Simulation summary

Compound; Space group; Functional; Calculated band gap [eV]; observed
CuBrCl; Cm, #8; r²SCAN+rVV10; 0.87; -
NiIr4; I4/m, #87; DFT (r2SCAN); 0.00; -
CsAgH2; I-42d, #122; DFT (r2SCAN); 2.68; -
BeInAlS4; Pnma, #62; DFT (r2SCAN); 2.16; -
CdGaAlTe4; I-4, #82; hybrid DFT (HSE06); 2.23; -
LaScSe3; Pnma; r²SCANh; 2.26; -
BaTeS3; Pnma, #62; hybrid DFT (HSE06); 2.71; -
NaAgI2; I41/amd, #141; DFT (r2SCAN); 2.43; -
α-ZrNCl; Pmmn; hybrid DFT (HSE06); 2.91; ZrNCl (R-3m): band gap = 2.5 eV
Cs3NaLiF5; Cm, #8; DD-r²SCANH with spin-orbit coupling; 10.96; -
diboron trioxide; C2, #5; DFT (r2SCAN); 7.43; B2O3 (α, hexagonal, P3121): band gap = 9.0 eV
RbPF6; R-3; r²SCAN0; 11.55; -